| formula | space group | functional | E_f [eV atom⁻¹] | experimental value |
|---|---|---|---|---|
| PdPt₂Cu₃Ag₁₂Au₁₈ | P3̄m1 | r2SCAN | 0.0 | - |
| Zr₃SiB₄ | P6̄m2 | r2SCAN | -0.9 | - |
| LiTa(BO₃)₂ | R3̄ | r2SCAN | -2.7 | - |
| Ag2CdSiS4 | Pc | r2SCAN | -0.6 | - |
| Mg4Fe7In(SO4)8F8 | P-1 | r²SCAN+U | -2.0 | - |
| CdOsO₄ | Cmmm | r2SCAN | -1.1 | - |
| half-Heusler HfNiSn | - | r²SCANh | -0.7 | - |
| Pd5Tl | Pmm2 | r2SCAN | -0.1 | - |
| NiTiF₈ | C2/c | r²SCAN+rVV10 | -2.6 | - |
| Pt5SnP | P4/mmm | r2SCAN | -0.4 | - |
| Al₃C | R3̄m | r2SCAN | 0.0 | - |
| NiAs-type BaO | P6₃/mmc | r2SCAN | -2.7 | BaO (Fm-3m): formation enthalpy -548 kJ/mol (quoted experimental value) |
| CaCoN | P4₂/mmc | r2SCAN | -0.7 | - |
| V₂Re | I4/mmm | LDA | -0.3 | - |
| In₆Hf₃Zr₆N₁₃ | P2/m | PBEsol | -1.2 | - |
| PtAuTiTe₆ | P312 | r²SCAN+D4 | -0.3 | - |
| CsMg₂RhTa₃O₁₁(OH) | P1̄ | r2SCAN | -2.6 | - |
| KSrLaV₂O₈ | R3m | r2SCAN | -3.0 | - |
| Pd₃BiSbTe₂ | P3m1 | r²SCAN+rVV10 | -0.3 | - |
| BaAc₄P₄S | I4/m | r2SCAN | -1.9 | - |
| TaIr₄Ge | Cm | r2SCAN | -0.5 | - |
| TlScS2 | P63/mmc | r2SCAN | -1.6 | - |
| Li₄Sr₂LuAlSiN₆ | Cm | HSEsol | -1.1 | - |
| SnSi₂S₆ | Fdd2 | r²SCAN+rVV10 | -0.6 | - |
| Ca5(PO4)3F | P63/m | r2SCAN | -3.3 | formation enthalpy -13744 kJ/mol for Ca10(PO4)6F2 (apatite, 298.15 K) |
| Pt₂NiAl | P4/mmm | r2SCAN | -0.7 | - |
| Ni12Ge4BTe7 | R3m | r2SCAN | -0.1 | - |
| Sr2Pb5Cu2S8 | P-1 | r2SCAN | -1.0 | - |
| Mg₄Mn₄Fe₃H₂₂ | P4̄3m | r2SCAN | -0.1 | - |
| tetragonal As₂O₅ | - | HSE06 | -1.1 | As2O5 (P212121): formation enthalpy -924.9 kJ/mol |
| LiLa₃CdO₆ | R3̄c | r²SCAN0 | -3.0 | - |
| La₈Ga₁₅AsO₃₆ | Cm | HSE06 | -2.4 | - |